{"compound": "triclinic CsCrAsPTe7", "space_group": "P1", "method": "SCAN", "magnetic moment per atom [μB per atom]": 0.27}
{"compound": "cubic Cs2MnH6", "space_group": "Fm-3m", "method": "HSE06", "magnetic moment per atom [μB per atom]": 0.33}
{"compound": "tetragonal V2RuFe (110)", "space_group": "P4/mmm", "system": "8.3-Å-thick slab", "method": "PBE", "magnetic moment per atom [μB per atom]": 0.12}
{"compound": "VFe", "system": "(110) surface slab, ca. 10 Å thick, outermost vanadium exchanged for cobalt", "method": "WC", "remark": "doubtful", "magnetic moment per atom [μB per atom]": 0.99}
{"compound": "orthorhombic CoPt2Ni", "space_group": "Cmmm", "method": "rVV10", "magnetic moment per atom [μB per atom]": 0.81}
{"compound": "cubic FeNi", "space_group": "Pm-3m", "method": "LDA", "magnetic moment per atom [μB per atom]": 1.70, "expt.": "Fe0.5Ni0.5 (alloy, Fm-3m): saturation moment per atom = 1.69 μB (experimental value quoted from Swartzendruber et al.)"}
{"compound": "orthorhombic Co9Cu (010)", "space_group": "Amm2", "system": "18.8-Å-thick slab", "method": "PBE", "magnetic moment per atom [μB per atom]": 1.50}
{"compound": "Fe2Ni3", "system": "(001) surface slab, ~13 Å thick ({110} of the parent cubic lattice), outermost Ni replaced by Pt", "method": "AM05", "magnetic moment per atom [μB per atom]": 1.49}
{"compound": "orthorhombic RuMnO4 (010)", "space_group": "Cmmm", "system": "6.4-Å-thick slab", "method": "optB86b-vdW", "remark": "doubtful", "magnetic moment per atom [μB per atom]": 0.22}
{"compound": "CrFeCoSi", "space_group": "F-43m", "method": "revPBE", "remark": "doubtful", "magnetic moment per atom [μB per atom]": 0.70, "expt.": "CrFeCoSi (alloy, Fm-3m): saturation moment per atom = 0.705 μB (saturation magnetization)"}
{"compound": "LiFeAs", "space_group": "P4/nmm", "system": "(100) surface, 5.7 Å film", "method": "PBE", "magnetic moment per atom [μB per atom]": 0.54}
{"compound": "rhombohedral CoNiZrTiO6", "space_group": "R3", "method": "r2SCAN", "magnetic moment per atom [μB per atom]": 0.31}
{"compound": "rhombohedral SnMgTiTe4", "space_group": "R3m", "system": "isolated sheet, 1-layer slab", "method": "LDA", "magnetic moment per atom [μB per atom]": 0.07}
{"compound": "Nd2AlGaO6", "space_group": "R-3", "method": "PBEsol", "magnetic moment per atom [μB per atom]": 0.60}
{"compound": "MgMnZn2Cl8", "system": "isolated sheet", "method": "PBE", "magnetic moment per atom [μB per atom]": 0.42}
{"compound": "cubic FeCo (110)", "space_group": "Pm-3m", "system": "7.9-Å-thick slab", "method": "PBEsol", "magnetic moment per atom [μB per atom]": 2.22}
{"compound": "triclinic TiVP4O14", "space_group": "P1", "method": "r2SCAN", "magnetic moment per atom [μB per atom]": 0.05}
{"compound": "monoclinic VWO5", "space_group": "Pm", "method": "optB88-vdW", "magnetic moment per atom [μB per atom]": 0.11}
{"compound": "tetragonal Ni3Fe (100)", "space_group": "I4/mmm", "system": "5.2-Å-thick slab", "method": "PBEsol", "magnetic moment per atom [μB per atom]": 1.24}
{"compound": "cubic CoCu2", "space_group": "Fm-3m", "method": "PBE", "magnetic moment per atom [μB per atom]": 0.58}
{"compound": "tetragonal Sr-122 (101)", "space_group": "I4/mmm", "system": "3.8-Å-thick slab", "method": "r2SCAN", "magnetic moment per atom [μB per atom]": 1.05}
{"compound": "rhombohedral Ni2H (11-20)", "space_group": "R-3m", "system": "5.1-Å-thick slab", "method": "PBE", "magnetic moment per atom [μB per atom]": 0.26}
{"compound": "orthorhombic CoNiCu", "space_group": "Imm2", "method": "r2SCAN", "magnetic moment per atom [μB per atom]": 0.84}
{"compound": "NbFeZn2", "space_group": "P4/mmm", "method": "PBE", "magnetic moment per atom [μB per atom]": 0.61}